Calculated properties

Calculations on MgBeSbH in P3m1 with DFT (PBEsol) yield a C33 of 96.76 GPa, a C44 of 27.58 GPa, a polycrystalline Poisson's ratio ν (Hill average) of 0.303, a speed of sound (longitudinal, polycrystalline) of 4.724 km s⁻¹, a transverse wave speed cT in a polycrystalline solid of 2.513 km s⁻¹ and a θD from elastic constants of 337.7 K.
Calculations on Li1 O1 Rb5 S1 Te1 in #99 with SevenNet-l3i5 (machine-learned potential) yield a mean atomic volume of 40 A^3/atom.
With mTASK, we obtain for Ag1 Ba1 Bi1 S3 in #11 a me* of 0.48 m0.
With vdW-DF-cx, we obtain for Mo3 S8 Te1 in #166 (remark: doubtful: it includes the strain energy of another functional's geometry) a heat of formation of -0.5 eV/atom.
With DFT (r2SCAN), we obtain for Al1 Pd2 Rh1 in #123 a mean atomic volume of 14 A^3/atom.
Calculations on Pb6 S5 in #12 (+2% biaxial strain in the (001) plane, other dimensions held) with DFT (r2SCAN) yield a softest optical mode frequency at q = 0 (negative if unstable) of -67.39 cm-1.
Calculations on Al4 Co4 Ge1 Si3 in #107 with DFT (r2SCAN) yield a near-Fermi-level density of states (DOS, window half-width ≈ 0.4 eV) of 0.495 states/eV per atom and a highest zone-center phonon frequency of the computed cell of 447.9 cm-1.
With mBEEF, we obtain for In3 Ir2 Ta3 in #189 (remark: doubtful: it includes the strain energy of another functional's geometry) a heat of formation of -0.2 eV/atom.
Calculations on Mg2 S5 Te2 Zn5 in #160 with DFT (r2SCAN) yield a mean atomic volume of 23 A^3/atom.
With hybrid DFT (HSE06), we obtain for CsPbBr3 in I4/mcm a heat of formation of -1.5 eV/atom.
With DFT (PBEsol), we obtain for C4 Hf3 Ti1 in #123 (remark: without LO-TO splitting) a top zone-centre optical mode of 715 cm-1.
Calculations on MoW3 in P2/m (on the lattice of TiW3) with DFT (r2SCAN) yield an average distance from each atom to its closest neighbor of 2.719 Å and an average Mo-site bond length (8 nearest neighbors) of 2.741 Å.
With rev-vdW-DF2, we obtain for 1T-PdSe₂ (-1% uniaxial strain along [0001]) a mean atomic volume of 20 A^3/atom. Experiment gives unstrained PdSe2 (Pbca) a volume of 21.20 Å³/atom (diffraction).
Calculations on Nb3 Ta2 W1 in #8 with DFT (r2SCAN) yield a near-Fermi-level density of states (DOS, window half-width ≈ 0.4 eV) of 1.139 states/eV per atom, a highest zone-center phonon frequency of the computed cell of 211.0 cm-1 and an enthalpy of mixing ΔH_mix from the C2/m end members Ta₅W and Nb₅W of 9.563 meV per atom.
Calculations on B3AlAsSb3 in P3m1 with DFT (PBEsol) (remark: without LO-TO splitting) yield a top zone-centre optical mode of 621 cm-1.
Calculations on Ga2 Hf1 N2 Nb3 in #156 with DFT-LDA (remark: doubtful: it includes the strain energy of another functional's geometry) yield a heat of formation of -1.0 eV/atom.
With DFT (r2SCAN), we obtain for In1 N2 Si1 Ti4 in #187 a mean atomic volume of 13 A^3/atom.
Calculations on Ag1 La1 Y1 Zn1 in #216 with hybrid DFT (HSE06) yield a near-Fermi-level density of states (DOS, window half-width ≈ 0.2 eV) of 0.681 states/eV per atom and a mean carrier speed at the Fermi energy of 4.472 10⁵ m/s.
With PET-MAD-S 1.6 (machine-learned potential), we obtain for BeZn3Se3Te in R3m a softest optical mode frequency at q = 0 (negative if unstable) of 43.62 cm-1.
Calculations on Bi4 Pd4 Zr3 in #121 with DFT (r2SCAN) yield a heat of formation of -0.6 eV/atom.
With hybrid DFT (HSE06), we obtain for Cu2 In4 Ni1 in #166 a softest optical mode frequency at q = 0 (negative if unstable) of 71.55 cm-1.
With DFT (r2SCAN), we obtain for RbZnP in P4/nmm a κl,avg (300 K) of 3.216 W m⁻¹ K⁻¹, a lattice contribution to the thermal conductivity normal to the c axis at 300 K of 4.219 W m⁻¹ K⁻¹, a c-axis κ_lat at 300 K of 1.211 W m⁻¹ K⁻¹ and an average lattice thermal conductivity of the isotopically pure crystal at 300 K of 3.253 W m⁻¹ K⁻¹.
With r²SCAN+D3(BJ), we obtain for Cl4 K1 O2 Rb1 Ru1 in #119 (remark: without LO-TO splitting) a top zone-centre optical mode of 909 cm-1.
With DFT (PBEsol), we obtain for N2 V1 W2 Zr1 in #38 a mean atomic volume of 13 A^3/atom.